We ran r2SCAN on YAlO3 (P63cm) and found that its high-frequency dielectric constant is 3.54, its lowest Γ-point optical vibrational wavenumber is 100 1/cm and its maximum zone-center phonon frequency with LO-TO splitting is 863 1/cm. When YAlO3 (orthorhombic distorted perovskite (Pbnm), Pnma) is measured, the electronic permittivity is 3.7 (single crystal, along c, 300 K, spectroscopic ellipsometry).
When double perovskite La2MgGeO6 is calculated with HSE06, the high-frequency dielectric constant is 4.14, the lowest Γ-point optical vibrational wavenumber is 39 1/cm and the maximum zone-center phonon frequency with LO-TO splitting is 732 1/cm.